* CuLuSe2 [P2_1/c, #14], start: HSE06: GW (G₀W₀@HSE06) computed energy gap 2.0 eV
* Sb2O2S [I4/mmm, #139]: DFT-r2SCAN ΔE_f -0.9 eV per atom
* Hg2RbF6 [P4/m, #83]: DFT-r2SCAN ΔE_f -1.8 eV per atom
* Cr3Lu5O12 [P1, #1]: r2SCAN+U (remark: the magnetic order is undecided) magnetic moment per atom 0.5 Bohr magnetons per atom
* simple cubic P: r2SCAN+rVV10 computed energy gap 0.0 eV [measured: P (black phosphorus (orthorhombic), Cmce): band gap = 0.33 eV (4.4 K, scanning tunneling spectroscopy)]
* NiCs4O2Br3 [P2_1/m, #11]: r2SCAN+U atomic volume 37 Å^3/atom
* BeWO4 [I41/amd]: DFT-PBE atomic volume 9 Å^3/atom
* Th2AsON [Cmme, #67]: DD-r2SCANH with spin-orbit coupling computed energy gap 1.3 eV
* half-Heusler SnAuMg [F-43m, #216]: derived from the RPA on formation and cohesion (on PBEsol's orbitals) formation energy per magnesium atom in the random phase approximation -1.37 eV
* MnRbAs [P4/nmm, #129]: r2SCAN+rVV10 maximum local magnetic moment 4.09 μ_B, saturation magnetisation μ_0M_s 0.00 T, energetic preference for ferromagnetism over the lowest-lying alternative ordering -354 meV per magnetic atom [measured: ordered moment = 4.05 μB (powder, for Mn, 10.6 K, neutron diffraction)]
* MnZrGe [P-62m, #189]: DFT-r2SCAN maximum local magnetic moment 3.50 μ_B, saturation magnetisation μ_0M_s 0.65 T, abs(P(E_F)) 1 %, energetic preference for ferromagnetism over the lowest-lying alternative ordering 96 meV per magnetic atom
* PdNaCs2Cl6 [I4/mmm, #139]: r2SCAN+rVV10 maximum local magnetic moment 0.52 μ_B, saturation magnetisation μ_0M_s 0.00 T, energetic preference for ferromagnetism over the lowest-lying alternative ordering -5 meV per magnetic atom
* PdNa2Te [Cmcm, #63]: DFT-r2SCAN atomic volume 24 Å^3/atom
* Ba2MnNbO6 [I4/mmm]: r2SCAN+U+rVV10 ΔE_f -3.0 eV per atom
* BiLiCl4 [Cmmm, #65]: DFT-HSE06 computed energy gap 3.3 eV
* Pt5TiGd2Se [I4/mmm, #139]: DFT-r2SCAN density 13.85 g/cc, formation energy ΔE_cp relative to the most competing phases 10 meV/atom, energy of cohesion 6.10 eV per atom, density of states at the Fermi level 0.41 per eV per atom
* ThGe2O6 [C2/m, #12]: r2SCAN+rVV10 ΔE_f -2.6 eV per atom
* MnOs [Pm-3m]: DFT-r2SCAN maximum local magnetic moment 3.26 μ_B, saturation magnetisation μ_0M_s 1.31 T, abs(P(E_F)) 81 %, energetic preference for ferromagnetism over the lowest-lying alternative ordering 72 meV per magnetic atom
* FeCuKF6 [Cc, #9]: DFT-r2SCAN ΔE_f -2.5 eV per atom
* BiAgLi2 [F-43m, #216], compare: mixture: DFT (LDA) volume V calculated within the local density approximation (LDA) 18.20 Å^3/atom, LDA formation energy -0.404 eV per atom [measured: volume = 19.10 Å³/atom (diffraction)]
* DyAlGe [Cmcm]: DFT-PBE (remark: 4f moments left out) magnetic moment per atom 0.0 Bohr magnetons per atom
* tetragonal TlS [I4/mcm]: DFT-r2SCAN density 7.34 g/cc, formation energy ΔE_cp relative to the most competing phases 11 meV/atom, energy of cohesion 2.84 eV per atom [measured: density = 7.62 g/cm³ (tetragonal)]
* Na3Cu8Se8 [P4/mmm]: r2SCAN+rVV10 magnetic moment per atom 0.0 Bohr magnetons per atom
* Al5Fe4Nb [C2/m, #12]: DFT-PBEsol atomic volume 13 Å^3/atom
* GaInN2 [I-42d, #122]: AFQMC on cohesion (with the RPA's size correction) AFQMC cohesive energy 4.17 eV per atom, ratio of the correlation contribution to the total cohesive energy 52 %
* Fe3Te [Pmmn, #59]: DFT-r2SCAN atomic volume 18 Å^3/atom
* corundum-type Co2O3, substrate: sapphire(0001): r2SCAN+U lattice-mismatch strain for the best simple fit to an α-Al2O3(0001) substrate 0.2 %, in-plane strain ε at the optimal symmetry-retaining epitaxial match with sapphire(0001) 0.2 %, in-plane strain ε at the optimal simple symmetry-retaining epitaxial match with sapphire(0001) 0.2 %, smallest supercell area matching sapphire(0001) to within 2% 20 Å²
* EuSiF6 [R-3m, #166], gap: HSE06, wavelength: 589, thickness: 500: an independent-particle absorption spectrum (r2SCAN, shifted to HSE06's gap) computed absorption onset relative to the band gap 1.01 eV, difference in optical absorption threshold between polarizations 0.08 eV, α(589 nm) 0.00 per μm, maximum theoretical power conversion efficiency (PCE) of a solar absorber layer 500 nm thick 0.0 %, index of refraction at 589 nm 1.50, birefringence Δn at 589 nm 0.017
* FeRhSe4 [P21/c]: DFT-r2SCAN density 7.14 g/cc, energy of cohesion 3.74 eV per atom, density of states at the Fermi level 0.25 per eV per atom
* VBaO2N [P4mm, #99]: r2SCAN+rVV10 atomic volume 13 Å^3/atom
* TcI2Cl2 [P2/c]: r2SCAN+rVV10 atomic volume 31 Å^3/atom
* Mn2SrLi2N2 [I4_1/amd, #141]: DFT-r2SCAN ΔE_f -0.6 eV per atom